Computed values

* Ag3NbTe3S (space group #160): DFT (r2SCAN) volume per atom 31.4 A^3/atom
* orthorhombic lanthanum scandium oxide (space group #62): SevenNet-0 (machine-learned potential) volume per atom 13.6 A^3/atom; vs experiment: volume 13.31 Å³/atom (diffraction)
* TiSi4C5 (space group #8): DFT (LDA) volume per atom 10.7 A^3/atom
* Sb4Se3Te3 (space group #12): DFT-PBE volume per atom 32.0 A^3/atom
* Ti4CN3 (space group Pm-3m): GFN1-xTB (tight binding) volume per atom 9.4 A^3/atom
* GaBO2S (space group Ima2): MACE-MPA-0 (machine-learned potential) volume per atom 14.1 A^3/atom
* cubic Rb3Bi: DFT-PBE volume per atom 47.8 A^3/atom
* cubic CsSnCl3 (space group Pm-3m): PET-OMAD-S (machine-learned potential) volume per atom 33.4 A^3/atom; vs experiment: volume 33.35 Å³/atom (diffraction)
* Ni2CuZn (space group #225): DFT-PBE volume per atom 11.7 A^3/atom
* Ga5AlN6 (space group #157): PET-OMAD-S (machine-learned potential) volume per atom 11.2 A^3/atom
* TaBi (space group #109): DFT-PBEsol volume per atom 22.6 A^3/atom
* Si2GeO6 (space group #5): rigid-ion Morse (force field) volume per atom 13.7 A^3/atom
* BaCuCoAs2 (space group I-4m2): PET-OMat-S (machine-learned potential) volume per atom 20.8 A^3/atom
* Pt6GaSn (space group #123): PET-OMat-S (machine-learned potential) volume per atom 16.0 A^3/atom
* SnPtS2Se2 (space group #6): rev-vdW-DF2 volume per atom 22.0 A^3/atom
* InGaAl2P4 (space group R3m): DFT-PBEsol volume per atom 21.5 A^3/atom
* CaCu5-type YNi5: DFT (LDA) volume per atom 12.6 A^3/atom; vs experiment: volume 13.58 Å³/atom (diffraction)
* anti-ThCr2Si2-type La2BiO2: DFT-PBE volume per atom 24.2 A^3/atom
* SrCa7 (space group #187): PET-OMAD-S (machine-learned potential) volume per atom 41.9 A^3/atom
* SnWO5 (space group Pmc21): DFT (LDA) volume per atom 12.8 A^3/atom
* Sc2Ge2S5 (space group P-3m1): rev-vdW-DF2 volume per atom 20.7 A^3/atom
* TiAlO3 (space group #161): DFT-PBEsol volume per atom 9.4 A^3/atom
* Ga2SeS (space group P-3m1): PBE+D3(BJ) volume per atom 23.0 A^3/atom
* tungsten diphosphide (space group #36): DFT-PBE volume per atom 14.9 A^3/atom; vs experiment: volume 14.64 Å³/atom (diffraction)
* HgZnSnSe3S (space group #1): PET-OMAD-S (machine-learned potential) volume per atom 26.0 A^3/atom
* Sn2GeSSe5 (space group #8): PBE+D3(BJ) volume per atom 24.0 A^3/atom
* indium gallium zinc oxide (space group #160): PET-OMAD-S (machine-learned potential) volume per atom 11.7 A^3/atom
* La4Mg3Zn (space group Im-3m): PET-MAD-S 1.6 (machine-learned potential) volume per atom 30.3 A^3/atom
* 15R-zinc monosulfide: DFT-PBEsol volume per atom 19.2 A^3/atom; vs experiment: volume 19.85 Å³/atom (15-layer polytype, diffraction)
* TiO2 (space group P3121): DFT-PBEsol volume per atom 19.7 A^3/atom; vs experiment: TiO2 (P42/mnm): volume 10.41 Å³/atom (diffraction)
* Al2Ga4Se3S3 (space group #8): r2SCAN+D3(BJ) volume per atom 23.1 A^3/atom
* Ni3In2Sb2 (space group #12): PET-OMat-S (machine-learned potential) volume per atom 18.2 A^3/atom